First-principles data

Within SCAN, zinc-blende CdTe (F-43m) (applied [001]–[110] shear of +1.12%) is found to have a strain energy per atom of 0.175 meV/atom and a shear stress τ of 0.182 GPa. CdH4O2Br2 (C2/m) was studied in PBEsol (remark: without LO-TO splitting), where its highest-frequency Γ mode without LO–TO splitting equals 3467 cm⁻¹. Within r2SCAN-L, MoGe (P213) is found to have an electronic density of states near the Fermi level (within about 0.2 eV) of 0.756 states/eV per atom. B2 MnPd (Pm-3m) (-2.4% biaxial strain in the (001) plane) was studied in r2SCAN (remark: not the ground state), where its V/N equals 15.1 Å³/atom. As measured, unstrained MnPd (Pm-3m) has a volume of 15.63 Å³/atom (diffraction). MgMoBr6 (R-3) was studied in PBEsol+SOC, where its electronic density of states near the Fermi level (within about 0.2 eV) equals 0.467 states/eV per atom, its max. atomic spin moment ms equals 1.665 μB and its maximum absolute local orbital moment equals 0.072 μB. Within HSE06, CsPdO6Br (P312) (cell parameters taken from CsPdO6I) is found to have a mean nearest-neighbour distance of 1.968 Å and an average distance from the Br site to its 6 nearest neighbors of 1.799 Å. Sc3Pd2Zn (P4/mmm) was studied in HISS, where its electronic density of states near the Fermi level (within about 0.2 eV) equals 0.401 states/eV per atom, its polycrystalline shear modulus in the Voigt-Reuss-Hill approximation equals 47.12 GPa, its isotropic Young's modulus in the Voigt–Reuss–Hill (VRH) scheme equals 122.4 GPa, its C11 equals 161.0 GPa, its C12 equals 82.65 GPa and its C13 equals 66.68 GPa. V6AlZn (Pm-3) was studied in r2SCAN+rVV10, where its calculated band gap Eg equals 0.00 eV. Within r2SCAN+rVV10, RhNi2Ag3 (P4/mmm) (cell parameters taken from RhNi2Zn3) is found to have a net spin moment of 0.25 μ_B/atom. Within rVV10, BiTeBr (P21/m) is found to have a V/N of 36.6 Å³/atom. Within PET-OMAD-S (machine-learned potential), ScHfP2 (R-3m) is found to have a ΔEf of -1.49 eV atom⁻¹. TaNb3B4 (Cm) was studied in PBEsol+DMFT, where its largest long-lived d-shell local moment in the paramagnetic state equals 0.075 μB, its max. d-shell μ_inst equals 1.681 μB and its quasi-particle mass in units of the bare band mass equals 1.052.